With DFT-r2SCAN, we obtain for YSc2Zr2N5 (space group R3m) a cell volume per atom of 12 Å3/atom. With r2SCAN+rVV10, we obtain for PdSb4O6 (space group Fd-3m, No. 227) a modulus of elasticity in shear of 32 GPa and a Young's modulus of 85 GPa. Calculations on the (203) surface of ZnGaGeN3 (space group P21) with DFT-r2SCAN yield a surface energy γ of 1.8 J/m^2. Calculations on YMnAsO6 (space group P312, No. 149) with DFT-r2SCAN yield a mean linear thermal expansion coefficient at 300 K within the full quasi-harmonic approximation (r2SCAN) of 4.6 ppm/°C and a fraction of the positive contribution to thermal expansion canceled by modes with negative Grüneisen parameters at 300 K (r2SCAN) of 0.00 %. Calculations on La2CuSbS5 (space group Pnma) with r2SCAN+rVV10 yield a formation energy per atom of -1.5 eV per atom. With Boltzmann equation in r2SCAN, we obtain for LaScSe3 (space group Pnma) (temperature: 300) a κl,avg at T = 300 K (r²SCAN) of 1.58 W/mK, a 300 K lattice thermal conductivity (LTC) in the lowest-κ direction from r2SCAN Boltzmann transport calculations of 1.36 W/mK, a max-to-min anisotropy ratio of the phonon thermal conductivity at 300 K from r²SCAN BTE calculations of 1.37, a r2SCAN average phonon linewidth-to-frequency ratio at 300 K of 2.0 % and a relative coherence contribution to the lattice thermal conductivity at 300 K (BTE, r2SCAN) of 14.47 %. With DFT-r2SCAN, we obtain for the (01-15) surface of In7GaSe8 (space group R3m) (remark: may be polar) a surface energy γ of 0.4 J/m^2. Calculations on the La9Ce3N13(12-32) surface (space group R3, No. 146) with DFT-r2SCAN yield a surface energy γ of 0.9 J/m^2. With DFT-HSE06, we obtain for Hg3FeO6 (space group P-1, No. 2) a computed lowest direct bandgap of 2.17 eV and a computed electronic band gap Eg with SOC included of 2.10 eV. Calculations on the PtS2(111) surface (space group Fd-3m, No. 227) with DFT-r2SCAN yield a surface energy γ of 0.8 J/m^2. With DFT-r2SCAN, we obtain for AlB2-type MgB2 (space group P6/mmm) a K0 of 153 GPa. Measurements on it find a bulk modulus of 155 GPa (hexagonal MgB2 (AlB2 type), powder, 300 K, synchrotron x-ray diffraction in diamond anvil cell). Calculations on CoPt (space group I4_1/amd, No. 141) with phonons alone in PBEsol, with the spins held in order, at 300 K yield a resistivity due to electron-phonon scattering at 300 K of 6.04 uOhm cm and a phonon-limited electron mean free path at 300 K of 27.0 nm. In the lab, CoPt (P4/mmm) shows a resistivity of 28 μΩ cm (298 K, commercial permanent-magnet alloy, 76.7 wt% Pt). Calculations on Mo2TcSi (space group P42/mmc) with DFT-r2SCAN yield a cell volume per atom of 14 Å3/atom. Calculations on the (011) surface of MgNiMnF6 (space group Pna21) with r2SCAN+U yield a surface energy γ of 0.8 J/m^2. Calculations on ZnIn2SnN4 (space group I-4) with Meep, on r2SCAN+rVV10 with the gap of HSE06 yield an ER of the wire-grid polarizer (WGP) at 193 nm of 35.4 dB and a TM transmittance of the wire-grid polarizer at 193 nm of 25 %. Calculations on kamiokite (Fe2Mo3O8) with r2SCANh yield a net magnetization of 0.0 μ_B/atom. Calculations on ScTa3S6 (space group P6_3/mcm, No. 193) with DFT-HSE06 yield a computed energy band gap of 0.4 eV. Calculations on the K2Ti2O5(001) surface (space group C2/m, No. 12) with DFT-r2SCAN yield a surface energy γ of 0.4 J/m^2. With GW (G0W0@r2SCAN), we obtain for zinc-blende BP (space group F-43m, No. 216) (start: r²SCAN) a computed energy band gap of 2.1 eV. Experimentally, it has a band gap of 2.0 eV (298 K). Calculations on the Ca3Sc4O8(113) surface (space group Cmcm, No. 63) with DFT-r2SCAN yield a surface energy γ of 1.1 J/m^2. Calculations on Al2GeSe4 (space group C2, No. 5) with r2SCAN, static, by perturbation theory yield a maximum static SHG coefficient for parallel polarizations of 54.00 pm/V and a powder average of the second-order non-linear coefficient d at zero frequency of 33.03 pm/V. Calculations on Zr3SnO8 (space group P-43m) with Boltzmann equation in r2SCAN yield a relative coherence contribution to the lattice thermal conductivity at 300 K (BTE, r2SCAN) of 16.07 %, a max-to-min anisotropy ratio of the phonon thermal conductivity at 300 K from r²SCAN BTE calculations of 1.00, a minimum over directions of the r2SCAN lattice thermal conductivity (LTC) at 300 K of 4.20 W/mK, an average relative linewidth ⟨Γ/ω⟩ at 300 K from the r2SCAN phonon Boltzmann equation of 3.52 % and a directionally averaged lattice thermal conductivity κL at 300 K from the r2SCAN phonon BTE of 4.17 W/mK. With DFT-r2SCAN, we obtain for LuGeSe3 (space group P-31m, No. 162) an optical dielectric constant calculated with r2SCAN of 6.86. Calculations on BiCd2SbI4 (space group P2/m) with DFT-HSE06 yield a computed energy band gap of 1.1 eV. With phonons alone in r2SCAN, at 300 K, we obtain for ZrNbBeB3 (space group P3m1, No. 156) an electronic mean free path ℓ at T = 300 K calculated with r²SCAN of 31.2 nm. Calculations on Co3Pt (space group Pm-3m, No. 221) with DFT-r2SCAN yield a crystal density of 12.64 g/cm^3, a formation energy with respect to competing phases of 31 meV/atom, a cohesive energy (E_coh) of 5.02 eV per atom and a DOS at EF of 0.61 per eV per atom. With r2SCAN+rVV10, we obtain for WSeS (space group Pm) a net magnetization of 0.0 μ_B/atom. Calculations on Cu2WO4 (space group I41/a) with DFT-r2SCAN yield a cell volume per atom of 21 Å3/atom. Measurements on Cu2WO4 (P1) find a volume of 12.58 Å³/atom (diffraction). Calculations on LiNiRhSb (space group P4/nmm, No. 129) with DFT-PBEsol yield a modulus of elasticity in shear of 40 GPa and a Young's modulus of 110 GPa. Calculations on Ag2WO4 (space group Pnnm) with DFT-HSE06 yield a formation energy per atom of -1.3 eV per atom. Experimentally, Ag2WO4 (phase not stated) has a formation enthalpy of -965.71 kJ/mol. Calculations on Mg3Ta3Nb3O11 (space group P3m1, No. 156) (temperature: 300) with Boltzmann equation in the hybrid HSE06 yield a HSE06 lattice thermal conductivity κ_lat at 300 K, averaged over x, y and z of 15.9 W/mK, a κL along the lowest-κ direction at 300 K (HSE06, BTE) of 12.65 W/mK, a ratio of maximum to minimum directional lattice thermal conductivity at 300 K from the Boltzmann transport equation with HSE06 of 1.38, a HSE06 mean relative line width of the phonon modes at 300 K from the Peierls-Boltzmann equation of 0.86 % and a coherence fraction κC/κL at 300 K (HSE06, BTE) of 1.60 %. With r2SCAN+U+rVV10, we obtain for SrPb3Mn4S4Br8 (space group Pm, No. 6) a net magnetization of 0.0 μ_B/atom.